Calculated properties

At the DFT-r2SCAN level, Zr2PtAl3 [R-3m] shows a cell volume per atom of 17.2 A^3/atom.
At the DFT-r2SCAN level, GeSeS [P2_1/c] shows a cell volume per atom of 30.4 A^3/atom.
Measurements on Cd(OH)2 (Cm) find a volume of 9.85 Å³/atom (diffraction). According to r2SCAN+rVV10, hexagonal Cd(OH)2 has a cell volume per atom of 9.7 A^3/atom.
At the DFT-r2SCAN level, Hg5Te4S [R3m] shows a cell volume per atom of 33.5 A^3/atom.
According to DFT-r2SCAN, LiSr4Si4N8F [P4nc] has a cell volume per atom of 13.3 A^3/atom.
According to DFT-PBEsol, CaAg8Zn4 [I4/mmm] has a cell volume per atom of 16.9 A^3/atom.
According to DFT-r2SCAN, HfTiInC [P-3m1] has a cell volume per atom of 16.4 A^3/atom.
According to DFT-r2SCAN, Mn4Al3B2 [Cmmm] has a cell volume per atom of 11.6 A^3/atom.
According to DFT-r2SCAN, Ni5Si2 [Cccm] has a cell volume per atom of 10.8 A^3/atom.
At the DFT-r2SCAN level, CrBe16Sn7Ge8As32 [P-4] shows a cell volume per atom of 20.8 A^3/atom.
At the DFT-r2SCAN level, Pt2InSb [P-6m2] shows a cell volume per atom of 20.4 A^3/atom.
According to DFT-r2SCAN, TiTaC2 [R-3m] has a cell volume per atom of 10.6 A^3/atom.
At the r2SCAN+rVV10 level, Mg3PdCu [P213] shows a cell volume per atom of 16.8 A^3/atom.
At the r2SCAN+rVV10 level, Li3BiTe3 [R-3] shows a cell volume per atom of 28.6 A^3/atom.
According to DFT-r2SCAN, HfPt2Cu [Pmmn] has a cell volume per atom of 15.5 A^3/atom.
According to r2SCAN+rVV10, KPt6TlB2 [P6/mmm] has a cell volume per atom of 15.6 A^3/atom.
When La2MoO6 (I-42m) is measured, the volume is 14.85 Å³/atom (diffraction). At the DFT-HSE06 level, La2MoO6 [I-42m] shows a cell volume per atom of 16.5 A^3/atom.
Experiment gives RbTbS2 (R-3m) a volume of 27.48 Å³/atom (293 K, diffraction). At the r2SCAN+rVV10 level, RbTbS2 [R-3m] shows a cell volume per atom of 27.2 A^3/atom.
According to DFT-r2SCAN, Y15Ge16VO56 [Cm] has a cell volume per atom of 11.0 A^3/atom.
According to DFT-r2SCAN, LaGdO2 [R-3m] has a cell volume per atom of 15.9 A^3/atom.
At the DFT-r2SCAN level, W5Mo [Cmmm] shows a cell volume per atom of 15.9 A^3/atom.
At the r2SCAN+rVV10 level, Nd2NCl2 [P-3m1] shows a cell volume per atom of 22.8 A^3/atom.
At the DFT-r2SCAN level, Nb3Zn3C [Fd-3m] shows a cell volume per atom of 14.4 A^3/atom.
According to DFT-r2SCAN, V5Ga2C3 [R-3m] has a cell volume per atom of 11.2 A^3/atom.